formula	symmetry	functional	energy of formation [eV per atom]	measured
gallium tantalum oxide GaTaO4	C2/m, monoclinic	DFT (r2SCAN)	-2.68	-
iron platinum arsenide Fe15Pt40As	P1, triclinic	DFT (r2SCAN)	-0.22	-
calcium gadolinium ruthenium oxide Ca2GdRuO6	C2/m, monoclinic	r²SCAN+rVV10	-2.71	-
nickel zinc phosphide Ni2ZnP	Pnma, orthorhombic	DFT (r2SCAN)	-0.39	-
CsAgZrTe3	Cmcm	r²SCAN+rVV10	-0.95	-
Rb2Be2Si2O7	Pnn2	DFT (r2SCAN)	-2.81	-
TiWNi6 intermetallic	P4/mmm, tetragonal	DFT (r2SCAN)	-0.12	-
calcium magnesium zinc sulfide CaMg23Zn8S32	P-42m, tetragonal	r²SCANh	-1.51	-
CdInBr3	Pnma	DFT (r2SCAN)	-0.95	-
NiW23N48	C2	DFT (r2SCAN)	-0.19	-
gallium aluminum antimonide GaAlSb2	R3m, rhombohedral	DFT (r2SCAN)	-0.25	-
Ag40InSb7S32	Cm	r²SCANh	-0.21	-
FeB-type YPt	-	DFT-PBEsol	-1.23	formation enthalpy = -208 kJ/mol, or -1.078 eV/atom (powder, direct synthesis calorimetry at 1473 K)
Zr3Zn intermetallic	I4/mmm, tetragonal	DFT (r2SCAN)	-0.12	-
lithium niobate-type MgGeO3	-	DFT (r2SCAN)	-2.27	MgGeO3 (phase not stated): formation enthalpy = -1208.3 kJ/mol (298 K)
α-SnO	P4/nmm, tetragonal	r²SCAN+rVV10	-1.43	formation enthalpy = -285.8 kJ/mol, or -1.481 eV/atom (298 K)
yttrium zirconium oxide Y3ZrO	Pm-3m, cubic	DFT (r2SCAN)	-1.16	-
hafnium zinc carbide Hf3Zn3C	Fd-3m, cubic	DFT (r2SCAN)	-0.54	-
W3Cr5 intermetallic	Amm2, orthorhombic	DFT-PBEsol	0.10	-
calcium aluminum sulfide CaAl4S7	Pmn21, orthorhombic	DFT (r2SCAN)	-1.42	-
Mg7Au2In intermetallic	I4/mmm, tetragonal	DFT (r2SCAN)	-0.35	-
zirconium gallium nitride Zr4GaN2	P63/mmc, hexagonal	DFT-PBEsol	-1.30	-
C2N2S	Cmce, orthorhombic	r²SCAN+rVV10	0.66	-
Li2Sn intermetallic	Cmcm, orthorhombic	DFT (r2SCAN)	-0.38	-